DFT results

Experiment gives BaNiGe (Pnma) a volume of 25.03 Å³/atom (293 K, diffraction). r2SCAN gives BaNiGe (Pnma) a V/N of 25.2 Å3/atom.
Experimentally, GeMg2O4 (Fd-3m) has a volume of 10.01 Å³/atom (diffraction). r2SCAN gives spinel GeMg2O4 a V/N of 10.0 Å3/atom.
Experimentally, EuF3 (Pnma) has a volume of 12.74 Å³/atom (diffraction). r2SCAN gives EuF3 (P63/mmc) a V/N of 12.3 Å3/atom.
PBEsol predicts that CoHfP (Pnma) has a V/N of 13.2 Å3/atom.
PBE predicts that RbPt2Ge2 (I4/mmm) has a V/N of 24.9 Å3/atom.
Experiment gives BaO4S (Pnma) a volume of 14.44 Å³/atom (293 K, diffraction). r2SCAN predicts that BaO4S (I-42m) has a V/N of 16.6 Å3/atom.
r2SCAN gives W2BS2 (P63/mmc) a V/N of 15.9 Å3/atom.
r2SCAN predicts that Pd2Pt2Te (Cmcm) has a V/N of 19.0 Å3/atom.
r2SCAN gives CHf2Mg2Na (P-3m1) a V/N of 21.1 Å3/atom.
r2SCAN gives Ba2MgGe2 (Cmcm) a V/N of 30.8 Å3/atom.
r2SCAN gives LaN5Th3 (R3m) a V/N of 17.5 Å3/atom.
r2SCAN predicts that PtSi53 (F-43m) has a V/N of 20.1 Å3/atom.
In the lab, BNa2O3Rb (Pmmn) shows a volume of 13.81 Å³/atom (diffraction). r2SCAN predicts that BNa2O3Rb (Pmmn) has a V/N of 13.6 Å3/atom.
In experiments on NiB (Cmcm), the volume is 8.02 Å³/atom (diffraction). PBEsol gives NiB (Cmcm) a V/N of 7.8 Å3/atom.
r2SCAN+rVV10 predicts that Be4SbTe2I (I-42m) has a V/N of 23.0 Å3/atom.
rev-vdW-DF2 gives Br2NSc2 (R-3m) a V/N of 18.9 Å3/atom.
PBE predicts that RaRh2Si2 (I4/mmm) has a V/N of 21.8 Å3/atom.
Experiment gives B2MgO6Sr2 (C2/m) a volume of 11.35 Å³/atom (113 K, diffraction). r2SCAN predicts that B2MgO6Sr2 (C2/m) has a V/N of 11.3 Å3/atom.
r2SCAN+rVV10 gives AuScSe2 (P6_3/mmc) a V/N of 25.6 Å3/atom.
r2SCAN gives Na2Pd2Ag (Immm) a V/N of 20.9 Å3/atom.
r2SCAN+rVV10 predicts that BrCl6Nb3 (I4/mmm) has a V/N of 24.9 Å3/atom.
r2SCAN+rVV10 predicts that ClO3PbV (P2_1/c) has a V/N of 15.4 Å3/atom.
r2SCAN+rVV10 gives LaPRh (I4_1md) a V/N of 20.3 Å3/atom.
r2SCAN gives BaO3Zn2 (Pna2_1) a V/N of 14.8 Å3/atom.